First-principles data

BF7S [P213, No. 198] | HSE06+D3 | net spin moment: 0.00 Bohr magnetons per atom
As3O12TiTl3 [P213, No. 198] | HSE06 | computed electronic band gap: 3.41 eV
BiSbSe3S [Cm] | HSE06 | computed min. direct gap: 1.43 eV
Ga6LiO18Sr6Ta [R-3, No. 148] | r²SCAN | volume per atom: 14.2 A^3/atom
AlBe3CuO5 [P3m1, No. 156] | r²SCAN | net spin moment: 0.00 Bohr magnetons per atom
ZnW2O6 [P21/c] | r²SCAN | volumetric mass density: 8.85 g cm⁻³ | cohesive energy: 5.92 eV per atom
ScCoC2 [P4/nmm] | r²SCAN | formation energy per atom: -0.35 eV per atom
Co2MgO4(111) slab [P2/m, No. 10], spin polarization neglected | r²SCAN | surface formation energy: 1.31 J m-2
Os3Sc2W [P63/mmc, No. 194] | r²SCAN | Allen-Dynes logarithmic average frequency ω_ln calculated with the r2SCAN functional: 11.6 meV | London magnetic penetration depth of the defect-free crystal from r2SCAN: 68 nm | coherence length ξ of the defect-free superconductor calculated with the r2SCAN functional: 35 nm | relative width of the superconducting gap distribution on the Fermi surface (r2SCAN functional): 57 % | twice the first moment of the Eliashberg function α²F(ω) in r2SCAN: 190 meV²
NiCu3Ga4Al4 [P-43m] | r²SCAN | net spin moment: 0.00 Bohr magnetons per atom
Ga2HfIr3Li3SiTa2 [Imm2, No. 44] | HSE06 | net spin moment: 0.00 Bohr magnetons per atom
Pd3Zn2(311) slab [Cmmm, No. 65] | r²SCAN | surface formation energy: 1.49 J m-2
Hf3HgNd3O14Sb [P3121, No. 152] | r²SCAN | volumetric mass density: 8.38 g cm⁻³ | formation energy ΔE_cp relative to the most competing phases: -17 meV atom⁻¹
Gd2O3 [P-1, No. 2] | r²SCAN | formation energy per atom: -3.69 eV per atom; vs experiment: Gd2O3 (Ia-3): formation enthalpy -1819.6 kJ/mol (298.15 K)
B4Co7Zn(120) slab [Amm2, No. 38] | r²SCAN | surface formation energy: 2.52 J m-2
olivine-type Ca2Se4Si | HSEsol | computed min. direct gap: 3.41 eV | computed band gap with SOC: 3.38 eV | volumetric mass density: 3.63 g cm⁻³ | formation energy ΔE_cp relative to the most competing phases: 6 meV atom⁻¹
Bi3O7Sn [C2221, No. 20] | HSE06 | computed electronic band gap: 0.67 eV
Br2Pr [I4/mmm, No. 139] | rev-vdW-DF2 | formation energy per atom: -1.77 eV per atom
CaCu2Ga [Pnma, No. 62] | r²SCAN | volumetric mass density: 5.60 g cm⁻³ | formation energy ΔE_cp relative to the most competing phases: 34 meV atom⁻¹ | cohesive energy: 3.45 eV per atom | density of states at the Fermi level: 0.29 per eV per atom
N3Ti3V [Cm, No. 8] | PBEsol | net spin moment: 0.00 Bohr magnetons per atom
Lu2AlSbSiB2O12 [R3], temperature: 300 | Boltzmann equation in PET-MAD, on a structure that the potential relaxed and DFT didn't | direction-averaged lattice thermal conductivity at room temperature from the phonon BTE with a machine-learning interatomic potential: 7.37 W/m-K | maximum directional lattice thermal conductivity κ_lat at room temperature (BTE with MLIP force constants): 7.78 W/m-K | LTC in the most thermally resistive direction at room temperature from the phonon Boltzmann equation with MLIP force constants: 6.55 W/m-K | MLIP-based Boltzmann-transport lattice thermal conductivity anisotropy (highest/lowest direction) at room temperature: 1.19 | Tr(κ_L)/3 of the isotope-pure crystal at room temperature from the phonon Boltzmann equation with an ML interatomic potential: 7.40 W/m-K | avg. phonon linewidth/frequency (300 K, BTE, ML potential): 1.11 %
zinc-blende MgSe [F-43m] | HSE06 | formation energy per atom: -1.41 eV per atom; vs experiment: MgSe (Fm-3m): formation enthalpy -293 kJ/mol (powder, tabulated experimental enthalpy)
Cs2LiO4Ta [Fddd, No. 70] | r²SCANh | computed electronic band gap: 5.56 eV
Bi3Li5MgSr [R3m, No. 160] | HSE06+D3 | computed electronic band gap: 0.92 eV
AlGaO3(0001) slab [R-3, No. 148] | r²SCAN | ionization energy: 6.77 eV
As2CaCo2 [I4/mmm, No. 139] | phonons alone in PBEsol, with the spins held in order, at 300 K | phonon-limited electron MFP at room temperature: 6.5 nm | intrinsic (phonon-limited) resistivity ρ at room temperature: 24.42 μΩ cm
CaTh3P3 [Pm-3m] | r²SCAN, for the best-conducting or the mean polarisation (remark: above a zero of ε1 at 1.59 eV that is too damped to count) | lowest plasmon energy for the most conductive or the average polarisation: 12.63 eV
Gd3Ge4LuO14 [R-3m, No. 166] | r²SCAN (remark: without LO-TO splitting) | highest phonon wavenumber at q = 0 (without LO–TO splitting): 742 1/cm
chalcopyrite As2CdGe [I-42d, No. 122] | r²SCAN | e-ph coupling parameter for 0.05 doped holes per atom using the r²SCAN functional: 0.28 | r2SCAN logarithmically averaged phonon energy ħω_log at a doping of 0.05 holes per atom: 11.8 meV | r2SCAN superconducting transition temperature from anisotropic theory with 0.05 holes per atom: 0.0 K | r2SCAN superconducting transition temperature at a doping of 0.05 holes per atom: 0.0 K
BeSe2Zn [I-42d, No. 122] | HSE06 | volume per atom: 19.9 A^3/atom
Ti2MnNi3Sb3 [Imm2] | r²SCAN | shear modulus of elasticity: 67 GPa | elastic modulus (E): 170 GPa
Al3Fe2N10Ti5 [P3m1, No. 156] | r²SCAN | maximum local magnetic moment: 3.17 Bohr magnetons | μ_0M_s: 0.00 T | absolute DOS spin polarization at E_F: 0.00 % | energy of the lowest non-ferromagnetic order relative to the ferromagnetic state: -219 meV per magnetic atom